Q: What does PBEsol give for Ba2SrWO6 in C2/m, no. 12 (+1.5% biaxial strain in the (010) plane)?
A: The V/N is 15.9 Å3/atom.

Q: What does PBEsol give for Sc3Au2Zn in P4/mmm?
A: The calculated density is 8.854 g cm⁻³, the average nearest-neighbour interatomic distance is 2.880 Å, the cell length a is 3.349 Å, the cell length c is 9.933 Å and the mean distance d_avg of the 14 nearest atoms from the Zn site is 3.059 Å.

Q: What does SevenNet-0 (machine-learned potential) give for PbZnSbF in P4/nmm, no. 129 (remark: without LO-TO splitting)?
A: The ω_max(Γ) is 178 cm^-1.

Task: estimate the rSCAN result for tin selenide in Pm-3m, no. 221.
Answer: V/N 24.5 Å3/atom
Measurements on SnSe (Fm-3m) find a volume of 27.27 Å³/atom (diffraction).

Q: What does r2SCAN+rVV10 give for Ti2HfMoSe8 in Cm?
A: The V/N is 22.5 Å3/atom.

Q: What does r2SCAN+D3(BJ) give for montroydite (HgO) in Pnma (-2.4% uniaxial strain along [010])?
A: The reciprocal of the direction-averaged inverse hole effective mass is 1.240 mₑ, the median photon energy of the optical transitions is 5.688 eV, the strain energy per atom is 1.786 meV/atom and the tension-positive uniaxial stress is -1.268 GPa.

Task: estimate the WC result for Sn2BO3Br in P321, no. 150 (on the lattice of Pb2BO3Br).
Answer: computed band-gap energy 2.66 eV

Task: estimate the r2SCAN result for CoNi in R-3m, no. 166.
Answer: V/N 10.6 Å3/atom